## ordered Mg0.25Zn0.75O (P3m1, #156), V_Zn^0 (site 2 of 3), 32 atoms per supercell
DFT (PBEsol) results
remark: doubtful: the moment doesn't fit the electron count, so bands are partly filled on this k-mesh
net spin magnetization integrated over the cell: 1.751 μB
largest on-site spin moment: 0.306 μB

## zabuyelite (Li2CO3), (001) facet, thickness t = 5.8 Å
DFT (PBEsol) results
E_vac − E_VBM: 5.77 eV

## HgS (P63mc, #186), As_S (site 1 of 3), 1-in-18 replacement
DFT (PBEsol) results
a-axis lattice constant: 4.169 Å
unit-cell parameter c: 20.41 Å
average distance from the impurity site to the 4 nearest atoms: 2.546 Å
volume change per atom: 0.515 %

## SnSi4C5 (I-4m2), neutral Sn interstitial, 50-atom cell, from the pure elements
DFT (PBE) results
formation energy E_f: 10.38 eV

## Sb2SSeTe, neutral Se-on-Sb antisite (next to 3 S and 3 Se) in a sheet, 35-atom cell, from the pure elements
DFT (PBE) results
remark: doubtful: it includes the strain energy of another functional's geometry
formation energy E_f: 1.33 eV

## MoReSe4 (Cm)
PBE+D3(BJ) results
atomic volume: 19.5 Å3/atom

## MgNb2O6 (P-421m, #113), Ir_Nb (site 1 of 2), 1-in-8 replacement
DFT (PBEsol) results
remark: doubtful
largest on-site spin moment: 0.741 μB

## ordered Sn0.5Si0.5O2 (P-421m, #113), V_Si^0, 24 atoms per supercell
DFT (PBE) results
net spin magnetization integrated over the cell: 3.969 μB
largest on-site spin moment: 0.494 μB

## W2MoS5Se (Cm, #8), ultrathin sheet, 2 monolayers
DFT-LDA results
remark: doubtful
electron affinity: 4.52 eV

## MnGe (P213), (001) surface, 4.8 Å film
r2SCAN meta-GGA results
net spin moment: 1.68 μB per atom

## MgNSe3 (R-3)
PBE+D3(BJ) results
atomic volume: 19.7 Å3/atom

## B2 MgLa (Pm-3m), (110) surface, 11.2 Å film
DFT (PBE) results
surface formation energy: 0.79 J m⁻²

## (100) ordered Ge0.8Si0.2 surface (C2/m, #12), 17.2 Å thick hydrogen-passivated film
HSE06@PBE results
calculated Eg (direct): 1.487 eV
experimental value: Ge0.8Si0.2 (hexagonal (lonsdaleite, 2H) random alloy, P63/mmc): band gap 0.57 eV (nanostructure, 4 K, photoluminescence)

## Ta2NbSi6 (C222, #21), Si_Ta^0, 36 atoms per supercell
r2SCAN meta-GGA results
mean outward displacement of first-shell atoms from the defect site: 0.002 Å
greatest distance moved by any host atom: 0.265 Å

## TiRuGe, (001) thin film, slab thickness of about 12 Å, indexed in the ordered cell, Ti atoms nearest the surface replaced with Si
DFT (PBEsol) results
work function φ: 5.03 eV

## LiCl, (110) thin film, thickness ≈ 7 Å, Na substituted for the outermost Li
DFT (PBEsol) results
E_vac − E_VBM: 6.01 eV

## (100) Si3CGe2 surface (Imm2, #44), thickness t = 3.6 Å
DFT-LDA results
remark: doubtful: it includes the strain energy of another functional's geometry
surface formation energy: 1.05 J m⁻²

## LaYO3 (C2/m, #12), V_O^0 (site 1 of 3), 30 atoms per supercell
DFT (PBEsol) results
calculated largest energy gap near the Fermi level: 2.893 eV
calculated ε(lowest unoccupied) − ε(highest occupied): 0.374 eV

## trigonal Cs3Sb2Br9 (P-3m1)
DFT (PBE) results
a-axis lattice constant: 8.151 Å
unit-cell parameter c: 9.954 Å
experimental value: a = 7.902, c = 9.712 Å (layered vacancy-ordered perovskite, 300 K, powder XRD)

## ordered Ge1.5Si1.5N4 (R3, #146), S_N (next to 3 Ge), 1-in-16 replacement
r2SCAN meta-GGA results
calculated largest energy gap near the Fermi level: 2.340 eV
calculated ε(lowest unoccupied) − ε(highest occupied): 0.000 eV

## In (Fm-3m, #225)
DFT (PBE) results
a-axis lattice constant: 4.789 Å
density: 6.944 g/cm3
mean NN distance: 3.386 Å
shortest interatomic contact: 3.386 Å
experimental value: In (distorted ccp, I4/mmm): density 7.31 g/cm³

## ordered Mg0.75Zn0.25F2 (Pmmm, #47), V_F^0 (site 2 of 4), pure-element reservoirs, 36-atom supercell
SevenNet-0+D3(BJ) (machine-learned potential) results
formation energy E_f: 4.52 eV

## NiAuSn8 (C222, #21)
DFT-LDA results
a-axis lattice constant: 6.336 Å
unit-cell edge length b: 11.34 Å
unit-cell parameter c: 6.366 Å
density: 8.754 g/cm3
mean NN distance: 2.687 Å
shortest interatomic contact: 2.668 Å

## zinc-blende AlP (F-43m), (110) surface, 9.7 Å film
HSE06 hybrid DFT results
E_vac − E_VBM: 6.22 eV